[TPSSh] tetragonal Al1 Hg2 Li1 Se4 (I-4, #82): calculated minimum direct band gap = 1.686 eV
[HSE06] PbBiSe2F (P4/nmm), on the lattice of BaBiSe2F: calculated minimum direct band gap = 1.238 eV, median energy of optical transitions = 2.564 eV
[r2SCAN] orthorhombic Al4CO4 (aluminum tetraoxycarbide) (Cmc21, #36): calculated minimum direct band gap = 4.501 eV
[PBEsol] hexagonal Ir1 Rb1 S2 (P63/mmc, #194): calculated minimum direct band gap = 1.249 eV
[SCAN] trigonal Ca1 Cu2 S2 (P-3m1, #164): calculated minimum direct band gap = 1.508 eV
[GW (G0W0@PBE)] scheelite-type CaMoO4 (I41/a): calculated minimum direct band gap = 5.598 eV; vs expt.: band gap 4.5 eV (tetragonal scheelite, single crystal, optical absorption)
[r2SCAN] tetragonal Ac2 O4 Zn1 (I4/mmm, #139), under biaxial strain of -0.5% in the (001) plane: calculated minimum direct band gap = 3.420 eV
[evGW0@r2SCAN] AgZnPS2O2 (C2): calculated minimum direct band gap = 4.755 eV